r2SCAN run on trigonal Cs₂ScSe₄Y (P3̄m1, trigonal) finished: cell volume per atom = 31.0 A^3/atom
PBEsol run on trigonal C₃MoNbSi (P3m1, trigonal), ordering with P3m1 symmetry, 21% of pairs unlike finished: cell volume per atom = 12.3 A^3/atom
r²SCAN+SOC run on cubic GeNSc₃ (Pm3̄m, cubic), at p = 12 GPa finished: cell volume per atom = 15.1 A^3/atom
HSE06 run on orthorhombic iron distannide (FeSn₂) (Fddd, orthorhombic), magnetic moments reversed on every other (001) plane finished: cell volume per atom = 20.5 A^3/atom; vs expt.: FeSn2 (I4/mcm): volume = 18.97 Å³/atom (diffraction)
r²SCAN+rVV10 run on Sc4NiAu2Ga (R-3m) finished: cell volume per atom = 18.2 A^3/atom
SevenNet-0 (machine-learned potential) run on NbW7 (P4/mmm), at 8 GPa finished: cell volume per atom = 16.0 A^3/atom
Stillinger-Weber (force field) run on tetragonal Hg₃SeTe₂ (I4̄m2, tetragonal) finished: cell volume per atom = 31.8 A^3/atom
r²SCAN+D3(BJ) run on tetragonal Al₂V (I4/mmm, tetragonal) (remark: not the ground state) finished: cell volume per atom = 14.4 A^3/atom
vdW-DF2 run on tetragonal CCr₂GeLaSi (P4mm, tetragonal) finished: cell volume per atom = 16.1 A^3/atom
PBEsol run on monoclinic CGe₄Sn (Cm, monoclinic), -0.5% axial strain in the [001] direction finished: cell volume per atom = 20.2 A^3/atom
LDA run on tetragonal Mo₃Nb₃Ni₂ (P4mm, tetragonal) finished: cell volume per atom = 14.7 A^3/atom
rSCAN run on tetragonal FeGa₅Ta (P4/mmm, tetragonal) finished: cell volume per atom = 15.1 A^3/atom
LDA run on cubic Pt₃Ta (Pm3̄m, cubic) finished: cell volume per atom = 15.1 A^3/atom; vs expt.: Pt3Ta (Pmmn): volume = 15.39 Å³/atom (diffraction)
PBEsol run on MgCuSTe (P4/mmm), at 1.5 GPa finished: cell volume per atom = 19.0 A^3/atom
MACE-MPA-0 (machine-learned potential) run on tetragonal MgSbSr (I4/mmm, tetragonal) finished: cell volume per atom = 30.4 A^3/atom
LDA run on tetragonal CoLa₅Sn (P4/mmm, tetragonal), -1.2% (001) biaxial strain finished: cell volume per atom = 26.8 A^3/atom
BEEF-vdW run on orthorhombic AgAl₅BaNi (Imm2, orthorhombic) finished: cell volume per atom = 19.8 A^3/atom
PBEsol run on full-Heusler Ni₂SnZr finished: cell volume per atom = 15.1 A^3/atom; vs expt.: volume = 15.38 Å³/atom (diffraction)
r²SCAN+D3(BJ) run on triclinic C₇H₉NO₂S (P1, triclinic), at p = 2 GPa (remark: doubtful: the cell isn't fully relaxed) finished: cell volume per atom = 8.5 A^3/atom; vs expt.: C7H9NO2S (P1) at ambient pressure: volume = 10.14 Å³/atom (295 K, diffraction)
r2SCAN run on YSn2 (Cmcm) finished: cell volume per atom = 26.4 A^3/atom
r2SCAN run on monoclinic O₆SnTa₂ (C2/m, monoclinic) finished: cell volume per atom = 14.5 A^3/atom; vs expt.: O6SnTa2 (Cc): volume = 12.85 Å³/atom (diffraction)
PET-OMat-S (machine-learned potential) run on Y4ZnPdAu2Al8 (Cm), -1.5% uniaxial strain along [001] finished: cell volume per atom = 19.2 A^3/atom
MACE-MPA-0 (machine-learned potential) run on tetragonal GaNaO₄Pb₂ (I4̄2m, tetragonal) finished: cell volume per atom = 18.4 A^3/atom
r2SCAN run on orthorhombic Ag₂F₂SeSr₂Te (Cmm2, orthorhombic) finished: cell volume per atom = 21.5 A^3/atom
vdW-DF run on LaInSe3 (R3m) finished: cell volume per atom = 34.3 A^3/atom
HSEsol run on orthorhombic Al₂Co₆Mg₃Si (Immm, orthorhombic), at p = 1.5 GPa finished: cell volume per atom = 11.3 A^3/atom
PBEsol run on tetragonal Ga₃Pt₄Y₂Zn (P4̄m2, tetragonal) finished: cell volume per atom = 17.9 A^3/atom
r2SCAN run on monoclinic CrRhTa₂V₂ (Cm, monoclinic) finished: cell volume per atom = 14.6 A^3/atom
HSE06 run on NaAg3HfS4 (Ima2) finished: cell volume per atom = 25.2 A^3/atom
SevenNet-l3i5 (machine-learned potential) run on rhombohedral Sb₃Sn (R3̄m, rhombohedral), -1% axial strain in the [112̄0] direction finished: cell volume per atom = 31.6 A^3/atom
rigid-ion Morse (force field) run on orthorhombic FeLiMgO₃ (Imm2, orthorhombic), -1.5% axial strain in the [001] direction finished: cell volume per atom = 8.7 A^3/atom
PBEsol run on tetragonal ordered Ni₃Si₀.₅Ge₀.₅ (P4/mmm, tetragonal), ordering with P4/mmm symmetry, 33% of pairs unlike finished: cell volume per atom = 10.7 A^3/atom